Computed values

[AM05] tetragonal Ga3As2Sb (space group I-4m2) (remark: doubtful: so small a gap may close between the k-points): calculated bandgap = 0.03 eV
[DFT (PBEsol)] Pb3Ge5 (space group Cm): cell volume per atom = 27.3 Å^3/atom
[revPBE+D3(BJ)] Cs2O (space group R-3m) (remark: doubtful: it relaxed to a cell whose proportions differ from the given one's by over 8%): conduction-band effective mass = 0.37 m_e
[DFT (LDA)] cubic potassium hexabromotellurate(IV) (space group Fm-3m), external pressure of 2 GPa: conduction-band effective mass = 0.26 m_e
[DFT (PBEsol)] orthorhombic hafnium titanium silicide (HfTiSi4) (space group Amm2), uniaxial [100] strain of +1%: mean density of states in a window of roughly ±0.2 eV centred on EF = 0.234 states/eV per atom, strain energy per atom = 1.121 meV per atom, applied uniaxial stress (σ > 0 for tension) = 2.490 GPa
[DFT (PBEsol)] monoclinic calcium gallium carbide (CaGa2C2) (space group P2/m): cell volume per atom = 14.8 Å^3/atom
[DFT (PBE)] orthorhombic Ti-Pt-Ni compound TiPtNi (space group Imm2): mean density of states in a window of roughly ±0.2 eV centred on EF = 0.683 states/eV per atom, mean Fermi speed = 3.189 10⁵ m/s
[AM05] trigonal GaBN2 (space group P3m1): conduction-band effective mass = 0.40 m_e
[PET-OMat-S (machine-learned potential)] monoclinic GeSi7 (space group Pm): cell volume per atom = 20.8 Å^3/atom
[DFT (r2SCAN)] zinc-blende niobium mononitride: bulk elastic modulus = 241 GPa; vs measured: NbN (hexagonal epsilon-NbN, P63/mmc): bulk modulus 373.3 GPa (ceramic, 300 K, ultrasonic interferometry)
[PET-OMat-S (machine-learned potential)] monoclinic SbGaNAs (space group Pm) (remark: without LO-TO splitting): highest-frequency Γ mode without LO–TO splitting = 703 cm^-1
[DFT (PBEsol)] lithium niobite (LiNbO2), -1% biaxial strain parallel to (11-20): mh* (harmonic average over directions) = 0.623 m_e, strain energy per atom = 2.519 meV per atom, average in-plane stress (tensile positive) = -3.836 GPa
[SevenNet-0 (machine-learned potential)] monoclinic potassium tantalum niobium oxide (K3TaNb2O9) (space group Cm), +3% biaxial strain parallel to (001): cell volume per atom = 14.0 Å^3/atom
[MACE-MPA-0 (machine-learned potential)] monoclinic GeZr2O6 (space group C2): formation energy = -2.75 eV/atom
[SevenNet-0 (machine-learned potential)] cubic strontium zirconium oxide: cell volume per atom = 14.8 Å^3/atom; vs measured: SrZrO3 (Pnma): volume 13.79 Å³/atom (diffraction)
[PET-MAD-S 1.6 (machine-learned potential)] Al2SbP (space group P-4m2): formation energy = -0.42 eV/atom
[DFT (PBEsol)] rhombohedral copper antimony disulphide (space group R3m), external pressure of 2 GPa: mean density of states in a window of roughly ±0.2 eV centred on EF = 0.556 states/eV per atom, mean Fermi speed = 4.949 10⁵ m/s
[DFT (PBEsol)] monoclinic copper cadmium tin oxide (Cu2CdSnO4) (space group C2/m), +1% biaxial strain parallel to (001): longest O–neighbour distance in the first coordination sphere = 2.272 angstrom, relative change in the (001) interplanar spacing = -1.108 %
[rev-vdW-DF2] Mn2AsCl (space group P4mm): cell volume per atom = 20.3 Å^3/atom
[r2SCAN+rVV10] tungsten molybdenum oxide (WMoO4), 2D sheet: valence band maximum below the vacuum level = 6.83 eV
[PET-OMAD-S (machine-learned potential)] monoclinic Ta2PSbS2 (space group Cm): G_VRH = 52.91 GPa, VRH-averaged elastic modulus E = 132.7 GPa, VRH Poisson's ratio = 0.254, vL (polycrystal) = 4.320 km s⁻¹, shear sound speed (polycrystalline) = 2.481 km s⁻¹, Debye temperature from elastic constants = 309.5 K
[r2SCAN+D4] Sb2S3, sheet, -2% biaxial strain in its plane: valence band maximum below the vacuum level = 6.27 eV
[HSEsol] rhombohedral silver cobaltite (space group R-3m), in the unit cell of NaCoO2 (remark: doubtful: the step to a band edge, which was taken from another method's bands, may not hold here): calculated bandgap = 2.66 eV
[EAM (force field)] Zr6Au2Cu (space group C2/m) (remark: doubtful: it relaxed to a cell whose proportions differ from the given one's by over 8%): bulk elastic modulus = 116 GPa